O3 Pb1 Ti1 [Pm-3m] was studied in revPBE (remark: doubtful), where its mean electron effective mass equals 0.65 electron masses.

Cr1 N3 Ti2 [Immm] was studied in PW91 (remark: doubtful: it includes the strain energy of another functional's geometry), where its energy relative to the C2/m order equals -11.92 meV/atom.

LaRu3Si2 [P6/mmm] (+4.5% biaxial strain in the (0001) plane) was studied in PET-MAD-S 1.6 (machine-learned potential), where its energy relative to the unstrained cell equals -5.644 meV/atom and its mean in-plane stress, positive in tension equals -1.721 GPa.

Fe1 La2 P2 Se1 [P-6m2] was studied in MACE-MPA-0 (machine-learned potential) (remark: without LO-TO splitting), where its highest zone-center phonon frequency equals 471 cm⁻¹.

Within DFT (PBEsol), Hf2Ta3V2C7 [R3m] (-1.2% biaxial strain in the (0001) plane) is found to have a volume of 10.5 Å³ per atom.

Within r2SCAN meta-GGA, Cu1 Na1 S1 [P4/nmm] (+1% (001) biaxial strain) is found to have a lowest optical phonon at the zone centre (negative if imaginary) of 75.06 cm⁻¹.

N2 O1 Zr2 [P2$_1$/m] (+3% (001) biaxial strain) was studied in PET-MAD-S 1.6 (machine-learned potential), where its volume equals 13.3 Å³ per atom.

Within DFT (PBE), Hf1 Mo1 O5 [Pmn2$_1$] (at 4 GPa) is found to have a volume of 14.2 Å³ per atom.

Within DFT (PBEsol), C5 Hf2 Nb2 V1 [R3m] is found to have a volume of 11.0 Å³ per atom.

Ge1 Se1 Sn2 Te2 [P-3m1] was studied in PET-OMAD-S (machine-learned potential), where its formation energy equals -0.28 eV per atom.

Within HSE06@PBE, CdZnSSe [P3m1] (at 1 GPa) is found to have a computed band gap of 1.57 eV. Experimentally, Cd0.5Zn0.5S0.5Se0.5 (wurtzite, P63mc) has a band gap of 2.45 eV (film, 300 K, optical transmission).

Na4MnTe2Cl2 [I4/mmm] was studied in DFT (PBE) (remark: not the ground state), where its largest spin moment on one atom equals 4.410 μB.

Within r2SCAN meta-GGA, ordered CdSe$_{0.5}$Te$_{0.5}$ [R3m] is found to have an energy relative to the P-3m1 structure of -135.6 meV/atom.

Br1 N1 Os1 [P-6m2] was studied in r2SCAN meta-GGA, where its density of states within about 0.2 eV of the Fermi level equals 0.808 states/eV per atom.

Within DFT (PBE), O3 Pb1 Zr1 [Amm2] (-3% (001) biaxial strain) is found to have a mean electron effective mass of 0.37 electron masses.

TiV4Si3 [I4/mcm] (+3% biaxial strain in the (001) plane) was studied in DFT-LDA (remark: doubtful: the average over energy may be far from the value at the Fermi level itself, and can even change the other way), where its density of states within about 0.4 eV of the Fermi level equals 0.853 states/eV per atom.

ordered Ba$_{0.5}$Sr$_{0.5}$ZrO$_3$ [Amm2] (-1.5% (100) biaxial strain) was studied in rigid-ion Morse (force field), where its volume equals 14.2 Å³ per atom.

Ge3Si [Cm] was studied in DFT (PBE), where its lattice constant a equals 13.31 Å, its lattice constant b equals 4.021 Å, its lattice constant c equals 11.34 Å, its density equals 4.462 g/cm³, its mean distance to the nearest neighbour equals 2.441 Å and its β of the conventional cell equals 115.2 °.

ordered Ga$_{0.5}$Al$_{1.5}$O$_3$ [R32] (R32 ordered phase, 50% dissimilar pairs) was studied in DFT (PBE), where its formation energy equals -2.67 eV per atom.

double perovskite Cs$_2$AgInF$_6$ [Fm-3m] (+3% uniaxial strain parallel to [001]) was studied in HSE06@PBE, where its computed smallest direct gap equals 3.941 eV.

A free-standing 2D crystal of P1 Pb1 S3 (under an in-plane biaxial strain of +4%) was studied in LAK, where its ionization potential equals 6.47 eV.

Within PET-MAD-S 1.6 (machine-learned potential), Ge1 O6 Si2 [C2] (-3% uniaxial strain parallel to [100]) is found to have a volume of 12.8 Å³ per atom.

Within DFT-LDA, Hf3 N7 Zr4 [C2/m] (ε$_{biax}$ = +3% in the (100) plane, all other strains zero) is found to have a computed band gap of 0.00 eV.

ordered Sn$_{0.1}$Ge$_{0.9}$ [Imm2] was studied in PET-OMAD-S (machine-learned potential), where its lowest optical phonon at the zone centre (negative if imaginary) equals 49.23 cm⁻¹.